Computed values

At the HSE06 level, a Ta dopant on a Sc site in zircon ScVO4 (1 in 6) shows a calculated largest eigenvalue gap in the neighborhood of the Fermi level of 1.893 eV, a calculated E_gap (HOMO-LUMO) of 1.667 eV, a net spin magnetization integrated over the cell of 2 μB and a maximum atom-resolved spin moment of 0.747 μB. When undoped ScVO4 (I41/amd) is measured, the optical gap is 3.49 eV (77 K, lowest band of the luminescence excitation spectrum).
At the PBEsol level, tetragonal TiNb2Si2 (P4/mbm) shows an incompressibility of 193 GPa.
At the PBEsol level, a Cd dopant on an In site (12-fold site) in rhombohedral CoIn4 (R-3m) (1 in 28) shows a near-Fermi-level density of states (DOS, window half-width ≈ 0.4 eV) of 0.460 states/eV per atom.
At the LDA level, a neutral Fe vacancy (4-fold site) in ZrFe6P4 (P-6m2) (33-atom cell) shows a near-Fermi-level density of states (DOS, window half-width ≈ 0.4 eV) of 0.820 states/eV per atom.